DFT results

Formula	Symmetry	Case	Method	Calculated E<sub>g</sub> [eV]	lab value
Cu2 S2 Tl1	I4/mmm	-	HSEsol	0.00	-
RbAg3Se2	C2/m	-	HSE06	0.82	-
scandium arsenate	P2/c	-	PBE	2.41	-
Rb2ZrI6	Fm-3m	-	PBE	1.76	-
NaLiCO3	P-6	-	r2SCAN	5.31	-
F1 Hf1 O3 Y1	Fd-3m	-	r2SCANh	5.66	-
C1 I12 Zr6	R-3	-	HSE06	0.62	-
Al1 O6 P1 Sn2	P-31c	-	r2SCAN	2.25	-
As2 Be4 Rb2 Si1	P2/m	-	HSE06	1.54	-
monoclinic Cu<sub>2</sub>SiS<sub>3</sub>	-	-	HSE06	2.52	band gap = 2.56 eV (powder)
Al1 Cr1 Ga2 O6	Cmc2<sub>1</sub>	-	r2SCAN+U	3.20	-
Ba2 Hf1 O6 Re1	Pmma	-	r2SCAN	0.67	-
Cr1 Pd3 S4	P4<sub>2</sub>/m	-	HSE06	1.37	-
cesium platinide	P6<sub>3</sub>/mmc	NM calculation	r2SCAN	2.04	-
Be1 O12 P4 Sr1	C2	-	HSE06	7.17	-
bismuth orthovanadate	Cc	-	PBE	2.98	-
BaPbP2S6	P21	-	HSE06	3.59	-
Hg2 Mo1 Se2	P6<sub>3</sub>/mmc	-	HSEsol	0.49	-
calcium tungsten oxide	I4<sub>1</sub>/a	-	HSE06	5.68	-
Ca1 Li1 N1	Pnma	-	HSE06	2.43	-
F5 Fe1 Sn1	P2<sub>1</sub>	-	PBE	1.14	-
F6 Fe1 Li1 Rb2	P4/mmm	-	r2SCAN+U	1.81	-
cesium hexachlorotantalate(V)	P312	-	r2SCAN	3.33	-
lithium perrhenate	I-4	-	DD-r2SCANH with spin-orbit coupling	9.11	-
As1 Ba1 Cd1 F1	P4/nmm	-	HSE06	1.65	-
Al9 Hf4 Ni2 Sc4	P-6m2	NM calculation	r2SCAN	0.00	-
Al1 K2 Li3 Se4	C222	-	PBE	2.49	-
C2NS2Cl3	P-1	-	PBE+D3	1.78	-
lutetium borate	Pnma	-	PBE	4.71	-
Ir1 K1 O4	I4<sub>1</sub>/a	-	r2SCAN	0.91	-
As2 Rb1 Sb1 Zn4	R-3m	-	r2SCAN	0.11	-
LiMnO2	I-42d	-	r2SCAN+U	1.06	-